Simulation summary

crystal  space group  case  observed  method  volume per atom [A^3/atom]
tetragonal BaGeN4W  I-4, no. 82  -  -  DFT-HSE06  18.7
rhombohedral tungsten difluoride dioxide  R3m, no. 160  -  -  r2SCAN+rVV10  16.0
hexagonal sodium arsenide  P6_3/mmc, no. 194  -  volume = 25.17 Å³/atom (diffraction)  DFT-r2SCAN  24.7
cubic GeLi2Mg  F-43m, no. 216  -  -  DFT-r2SCAN  16.4
hexagonal Hf3Ir3Ta2  P6_3/mcm, no. 193  -  -  DFT-PBEsol  17.8
cubic BaHgTe  F-43m, no. 216  -  -  DFT-PBE  43.5
monoclinic F10NaSb3  Cm, no. 8  -  F10NaSb3 (P63): volume = 16.14 Å³/atom (diffraction)  r2SCAN+D3  16.2
monoclinic AgCrFeO5  C2/c, no. 15  -  -  r2SCAN+rVV10  11.9
Ag3PS4  P63mc  -  Ag3PS4 (Pmn21): volume = 21.32 Å³/atom (diffraction)  r2SCAN+D4  21.2
Heusler Fe2SiV  -  spin polarisation off  Fe2SiV (Fm-3m): volume = 11.15 Å³/atom (diffraction)  DFT-PBE  11.1
tetragonal Au2Ca4PbPt  I4/mmm, no. 139  -  -  DFT-r2SCAN  24.1
cubic sodium magnesium fluoride  P2_13, no. 198  -  NaMgF3 (Pnma): volume = 11.27 Å³/atom (275 K, diffraction)  DFT-r2SCAN  11.8